formula	space group	case	theory	remark	result
MgPdZn	Cmcm	(131) surface	r2SCAN	-	WF 4.11 eV
ordered inverse spinel Zn2TiO4	-	neutral vacancy on the Ti sublattice	r2SCAN	-	vacancy-induced change in total magnetic moment 2 μ_B
lime (CaO)	-	-	a hybrid's calculation of manganese's light (HSE06 ΔSCF on r2SCAN+U's structure, scaled to measurement)	-	Mn²⁺ photoluminescence (PL) energy 2.106 eV
SrV2O6	Pnma	neutral V vacancy	r2SCAN+U	-	vacancy-induced change in total magnetic moment 1 μ_B
AgZnGaS3 (silver zinc gallium sulfide)	No. 8	-	DD-RSH-CAM with spin-orbit coupling	-	theoretical bandgap 2.44 eV
Ti7RuSi8O28	P1	-	r2SCAN+U	the magnetic order is undecided	net magnetic moment μ 0.00 μ_B/atom
Lu2V2O7 (lutetium vanadium oxide)	No. 12	-	r2SCAN+rVV10	-	E_f -3.25 eV/atom
CaHgO2 (calcium mercury oxide)	No. 166	-	r2SCAN+rVV10	-	atomic volume 17.0 Å³/atom
TaNiGe (tantalum nickel germanide)	No. 62	(013) face, ISPIN = 1	r2SCAN	-	surface formation energy 2.20 J m⁻²
Nb4W2Mo3	P-3m1	-	r2SCAN	-	bulk elastic modulus 238 GPa
intermetallic Mg4Rh3Ag	No. 166	(0001) face	the study of adsorption in BEEF-vdW (on RPBE's structures)	-	BEEF-vdW ensemble spread of the O* binding energy 0.36 eV; BEEF-vdW ensemble standard deviation of the OOH adsorption energy 0.33 eV; standard deviation of E_ads(O) − E_ads(OOH) over the BEEF-vdW ensemble 0.19 eV
Y8BiSc18N27 (yttrium bismuth scandium nitride)	No. 164	-	r2SCANh	-	E_f -1.96 eV/atom
K2V3O8 fresnoite	-	(100) face	r2SCAN+U	-	ΔE_H* (anion site) -0.44 eV
intermetallic Pr5Eu	No. 65	(010) face	r2SCAN	-	non-dissociative H2 adsorption energy with the r2SCAN functional -0.30 eV
Ag2In2SiSe6	No. 9	(20-1) face	r2SCAN+rVV10	perhaps lowered by a distortion	surface formation energy 0.54 J m⁻²
intermetallic Th2Cu2Sn	No. 65	(111) face	r2SCAN	-	WF 3.56 eV
ordered Mg0.25Cd0.5Zn0.25Se	No. 121	neutral vacancy on the Cd sublattice	r2SCAN+rVV10	-	vacancy-induced change in total magnetic moment 0.00 μ_B
MgCd3Te4	P-43m	-	r2SCAN+rVV10	-	shear modulus 13 GPa; elastic modulus (E) 36 GPa
Ti2Cr2C3 (titanium chromium carbide)	No. 166	(10-17) face, ISPIN = 1	r2SCAN	-	WF 4.27 eV
ordered In0.125Ga0.875N	No. 8	(023) face	r2SCAN+rVV10	-	surface formation energy 2.04 J m⁻²
LiHfGe (lithium hafnium germanide)	No. 129	-	r2SCAN	-	theoretical bandgap 0.00 eV
Zr26MoO54 (zirconium molybdenum oxide)	No. 225	-	r2SCAN	-	crystallographic density Dx 6.24 g/cc; E_compound − E_competing phases 63 meV atom⁻¹; E_coh per atom 7.39 eV/atom
NpNbO4	C2/c	(010) surface	band alignment (HSE06, as a correction to r2SCAN)	-	ΔEc vs cubic SiC (HSE06) 1.29 eV; HSE06 valence band offset (hole barrier) from cubic SiC -1.78 eV; lower of the HSE06 electron and hole injection barriers from cubic SiC at the lowest-energy surface -1.78 eV
akimotoite (MgSiO3)	-	neutral vacancy on the Si sublattice, in the silicon-rich limit	r2SCAN	-	E_f 14.20 eV